{"formula": "TaNbP2", "sg": "No. 8", "case": "Si atom occupying a P lattice site (site 7 of 8), 12.5% Si doping", "xc": "GGA-PBE", "cell length a [angstrom]": 11.90, "lattice constant b [angstrom]": 3.329, "c-axis length [angstrom]": 13.53, "average distance from the dopant site to its 6 nearest neighbors [angstrom]": 2.598, "change in average atomic volume [%]": 0.801}
{"formula": "Au3Ag", "sg": "No. 166", "xc": "GGA-PBEsol", "cell length a [angstrom]": 2.868, "c-axis length [angstrom]": 56.94}
{"formula": "ZrSSe", "sg": "C2/m", "case": "P substituting for S, 1 in 12", "xc": "PBE+D3(BJ)", "cell length a [angstrom]": 13.25, "lattice constant b [angstrom]": 3.680, "c-axis length [angstrom]": 6.382, "average distance from the dopant site to its 3 nearest neighbors [angstrom]": 2.547, "change in average atomic volume [%]": -1.014}
{"formula": "LiMgVO4", "sg": "Cmcm", "xc": "GGA-PBEsol", "cell length a [angstrom]": 5.613, "lattice constant b [angstrom]": 8.572, "c-axis length [angstrom]": 6.225, "expt.": "a = 5.628, b = 8.612, c = 6.238 Å (293 K, diffraction, on the paper's own axes)"}
{"formula": "Pt2GeSi", "sg": "Pmc21", "xc": "GGA-PBE", "cell length a [angstrom]": 3.699, "lattice constant b [angstrom]": 6.093, "c-axis length [angstrom]": 5.739}
{"formula": "HgZnS2", "sg": "P3m1", "case": "Cd substituting for Zn, 1 in 9", "xc": "GGA-PBEsol", "cell length a [angstrom]": 3.972, "c-axis length [angstrom]": 6.591, "average distance from the dopant site to its 4 nearest neighbors [angstrom]": 2.535, "change in average atomic volume [%]": 1.444}
{"formula": "GeCr2SiTe6", "sg": "No. 146", "xc": "PBE+D3(BJ)", "cell length a [angstrom]": 6.791, "c-axis length [angstrom]": 19.85, "crystal density [g cm⁻³]": 6.098, "⟨dNN⟩ [angstrom]": 2.554, "mean spacing of neighbouring layers [angstrom]": 6.616}
{"formula": "GeSi3", "sg": "No. 166", "case": "N atom occupying a Ge lattice site, 1/8 substitution", "xc": "GGA-PBE", "cell length a [angstrom]": 3.869, "c-axis length [angstrom]": 37.58, "average distance from the dopant site to its 4 nearest neighbors [angstrom]": 2.059, "change in average atomic volume [%]": -3.979}
{"formula": "PtInGa", "sg": "No. 216", "xc": "GGA-PBEsol", "cell length a [angstrom]": 6.167}
{"formula": "Pb5S3Se2", "sg": "No. 12", "xc": "r²SCAN", "cell length a [angstrom]": 7.417, "lattice constant b [angstrom]": 4.282, "c-axis length [angstrom]": 17.65}
{"formula": "stannite Cu2CdSnSe4", "sg": "I-42m", "case": "Sb substituting for Sn, 1 in 4", "xc": "r²SCAN", "cell length a [angstrom]": 5.866, "c-axis length [angstrom]": 11.52, "average distance from the dopant site to its 4 nearest neighbors [angstrom]": 2.680, "change in average atomic volume [%]": 0.700}
{"formula": "SiGe", "sg": "No. 164", "xc": "GGA-PBEsol", "cell length a [angstrom]": 3.924, "c-axis length [angstrom]": 12.85}